DFT results

Calculations on ordered Si0.5Ge0.5O2 (space group P1, triclinic) with r2SCANh yield a computed lowest direct band-gap energy E_dir of 6.177 eV.

Calculations on B1 In1 N2 (space group P-4m2, tetragonal) with TPSSh yield a computed lowest direct band-gap energy E_dir of 1.472 eV.

With HISS, we obtain for ordered Sc0.6Ga0.4N (space group C2/m, monoclinic) (on the lattice of Sc3In2N5) a computed lowest direct band-gap energy E_dir of 3.167 eV.

Calculations on ordered Zr0.75Ti0.25O2 (space group P-43m, cubic) (+1.6% biaxial strain in the (001) plane, other dimensions held) with HSEsol yield a computed lowest direct band-gap energy E_dir of 5.004 eV.

With PBEsol, we obtain for B2 P1 Sb1 (space group R3m, rhombohedral) a computed lowest direct band-gap energy E_dir of 0.976 eV.

In the lab, GaP (P63mc) shows a band gap of 2.19 eV (nanostructure, film, 10 K, photoluminescence excitation). Calculations on wurtzite GaP (space group P63mc) (at 1.5 GPa) with GW (G0W0@PBE) yield a computed lowest direct band-gap energy E_dir of 2.080 eV.

Calculations on KNaTl2O2 (space group Cm) with HSE06 yield a computed lowest direct band-gap energy E_dir of 2.409 eV, a m_h* (harmonic average over directions) of 1.356 m_e, an isotropic shear modulus μ (Hill approximation) of 11.29 GPa, an isotropic Young's modulus in the Voigt–Reuss–Hill (VRH) scheme of 28.52 GPa, a ν_H of 0.264 and a polycrystalline P-wave velocity of 2.385 km/s.

Calculations on magnesium aluminum selenide (MgAl2Se4) (space group I-42m, tetragonal) (+1.5% biaxial strain in the (001) plane) with HSE06 yield a computed lowest direct band-gap energy E_dir of 3.052 eV, a strain energy of 2.855 meV atom⁻¹ and an average in-plane normal stress (+ tensile, − compressive) of 1.176 GPa.

With DSH, we obtain for ordered Sn0.6Ge0.4S2 (space group P-3m1, trigonal) (-2.4% biaxial strain in the (0001) plane) a computed lowest direct band-gap energy E_dir of 2.152 eV.

Calculations on cesium rhodium selenide (CsRhSe2) (space group R-3m, rhombohedral) with DD-r2SCANH yield a computed lowest direct band-gap energy E_dir of 1.701 eV.

Experimentally, RuGe (P213) has a band gap of 0.15 eV (B20 cubic, ceramic, electrical resistivity). Calculations on FeSi-type RuGe with BEEF-vdW (remark: doubtful: the gap is so narrow that the bands may be crossed or inverted) yield a computed lowest direct band-gap energy E_dir of 0.231 eV.

Calculations on cesium silver gold telluride (Cs2AgAuTe2) (space group P-6m2, hexagonal) (-1% uniaxial strain along [0001]) with HSE06 yield a computed lowest direct band-gap energy E_dir of 0.298 eV, a strain energy of 0.358 meV atom⁻¹ and a uniaxial tensile stress (negative in compression) of -0.305 GPa.

Calculations on ordered Mg0.25Zn0.75Se0.25S0.25Te0.5 (space group Pm, monoclinic) with HSE06 yield a computed lowest direct band-gap energy E_dir of 1.934 eV.

Calculations on CaLuNO (space group Pmma) with LDA yield a computed lowest direct band-gap energy E_dir of 1.331 eV.

With HSE06, we obtain for yttrium molybdenum oxide (Y2MoO6) (space group I-42m, tetragonal) (on the lattice of Lu2MoO6) a computed lowest direct band-gap energy E_dir of 5.393 eV.

Calculations on cesium potassium silver antimonide (CsKAgSb) (space group P2_1/m, monoclinic) (-2.4% biaxial strain in the (001) plane) with HSE06 yield a computed lowest direct band-gap energy E_dir of 1.652 eV, a strain energy of 2.348 meV atom⁻¹ and an average in-plane normal stress (+ tensile, − compressive) of -0.402 GPa.

With r2SCAN, we obtain for Be2Zn3SSe4 (space group R3m) (at 6 GPa) a computed lowest direct band-gap energy E_dir of 2.757 eV.

With TM, we obtain for ordered Mg0.75Cd0.25S0.25Te0.75 (space group R3m, rhombohedral) (on the lattice of Mg3ZnSTe3) a computed lowest direct band-gap energy E_dir of 1.987 eV.

With GW (G0W0@PBEsol), we obtain for ordered Zn0.5Cd0.5Ga2O4 (space group C2/m, monoclinic) (+1.2% shear strain between [001] and [010]) a computed lowest direct band-gap energy E_dir of 2.565 eV.

Calculations on lead mercury tin sulfide (Pb2HgSn2S5) (space group R-3m, rhombohedral) with LDA (remark: doubtful: the gap is so narrow that the bands may be crossed or inverted) yield a computed lowest direct band-gap energy E_dir of 0.062 eV.

With HSE06, we obtain for Ag1 N1 O3 (space group R-3c, rhombohedral) (+4.5% shear strain between [0001] and [11-20]) a computed lowest direct band-gap energy E_dir of 3.436 eV.

With HSE06, we obtain for lead zinc tin sulfide (Pb3ZnSn2S6) (space group C2/m, monoclinic) a computed lowest direct band-gap energy E_dir of 0.855 eV.

With HSE06, we obtain for strontium lead telluride (SrPb2Te3) (space group P-3m1, trigonal) a computed lowest direct band-gap energy E_dir of 1.714 eV, a m_h* (harmonic average over directions) of 0.262 m_e, an isotropic shear modulus μ (Hill approximation) of 23.49 GPa, an isotropic Young's modulus in the Voigt–Reuss–Hill (VRH) scheme of 58.74 GPa, a single-crystal elastic constant C11 of 68.39 GPa and a single-crystal elastic constant C12 of 18.65 GPa.

Calculations on NaAg2GaCl6 (space group R3) (on the lattice of NaAg2InCl6) with r2SCAN+SOC yield a computed lowest direct band-gap energy E_dir of 2.381 eV.

With GW (G0W0@HSE06), we obtain for Ba2ScAsO6 (space group Fm-3m) a computed lowest direct band-gap energy E_dir of 5.694 eV.

With HSE06, we obtain for B4P2BiSb (space group P-4m2) a computed lowest direct band-gap energy E_dir of 0.993 eV.

Calculations on Pb4Se3Te (space group R3m) with HISS+SOC yield a computed lowest direct band-gap energy E_dir of 1.621 eV.

Calculations on KNaPb2Br6 (space group R3) with HSE06 yield a computed lowest direct band-gap energy E_dir of 3.528 eV.

Experimentally, unstrained GeO2 (rutile, P42/mnm) has a band gap of 4.68 eV (10 K, optical absorption). With HSE06, we obtain for GeO2 (space group Pna21) (+1% uniaxial strain along [100]) a computed lowest direct band-gap energy E_dir of 5.778 eV, a strain energy of 0.237 meV atom⁻¹ and a uniaxial tensile stress (negative in compression) of 0.476 GPa.

Calculations on cesium silver titanium selenide (Cs2Ag2TiSe4) (space group C222, orthorhombic) with r2SCAN+rVV10 yield a computed lowest direct band-gap energy E_dir of 1.971 eV.

With HSE06, we obtain for trigonal AgC2N3 (space group P3_121, trigonal) (+1% uniaxial strain along [1-100]) a computed lowest direct band-gap energy E_dir of 4.711 eV.

Calculations on dehydroxylated pyrophyllite (Al2Si4O11) (+1.5% uniaxial strain along [010]) with HSE06+D3(BJ) yield a computed lowest direct band-gap energy E_dir of 6.162 eV, a strain energy of 1.492 meV atom⁻¹ and a uniaxial tensile stress (negative in compression) of 2.530 GPa.